Calculated properties

Crystal & Symmetry & Case & Method & Result & measured \\
\hline
GeSb2S4 & R3m & +1.5% biaxial strain in the (0001) plane & rev-vdW-DF2 & unit-cell edge length a 3.921 Å; cell parameter along the c axis 37.06 Å; mass density 4.487 g/cm3; average nearest-neighbor distance ⟨dNN⟩ 2.675 Å; shortest bond length from Sb to its first coordination sphere 2.676 Å; longest Sb–neighbour distance in the first coordination sphere 2.927 Å & - \\
NiAgCu2In2 & P-6m2 & - & MS2 & DOS within ~0.2 eV of EF 0.327 states/eV per atom & - \\
GeC3Si6 & Cm & biaxially strained by +1% in the (001) plane & PBE & DOS within ~0.2 eV of EF 0.108 states/eV per atom & - \\
lead aluminum zirconium oxide PbAl2ZrO6 & P4/mmm & at the lattice parameters of BaAl2ZrO6 & SCAN & electron effective mass 0.72 mₑ & - \\
niobium aluminum nitride Nb3AlN4 & Pm-3m & - & MACE-MPA-0 (machine-learned potential) & atomic volume 10.7 Å3/atom & - \\
intermetallic Cu6GaPb & Pmm2 & - & PET-OMAD-S (machine-learned potential) & B0 105 GPa & - \\
rutile SnO2 & P42/mnm & - & MACE-MPA-0 (machine-learned potential) & Voigt–Reuss–Hill shear modulus 84.54 GPa; aggregate Young's modulus Y (VRH) 218.2 GPa; elastic tensor component C11 218.9 GPa; elastic tensor component C12 139.3 GPa; elastic tensor component C13 130.1 GPa; elastic tensor component C33 355.1 GPa & shear modulus 101.7 GPa, Young's modulus 236 GPa (298 K), C11 261.7 GPa (single crystal), C12 177.2 GPa (single crystal), C13 155.5 GPa (cassiterite (rutile structure), 298 K), C33 449.6 GPa (cassiterite (rutile structure), 298 K) \\
GeSi3C & Cm & +3% biaxial strain in the (001) plane & GFN1-xTB (tight binding) & DOS within ~0.2 eV of EF 0.047 states/eV per atom & - \\
α-GeTe & - & - & PET-MAD-S 1.6 (machine-learned potential) & atomic volume 27.8 Å3/atom & GeTe (Fm-3m): volume 27.16 Å³/atom (diffraction) \\
TiSiO4 & Cmmm & +4.5% uniaxial strain along [001] & PBE & calculated min. direct gap 1.030 eV & - \\
CrF2 & P21/c & -1.2% biaxial strain in the (100) plane & CHGNet 0.3.0+D3(BJ) (machine-learned potential) & atomic volume 12.9 Å3/atom & unstrained CrF2 (P21/c): volume 12.96 Å³/atom (diffraction) \\
chalcopyrite AgInS2 & I-42d & - & PBEsol & calculated energy band gap 0.25 eV & band gap 1.87 eV (chalcopyrite, 300 K) \\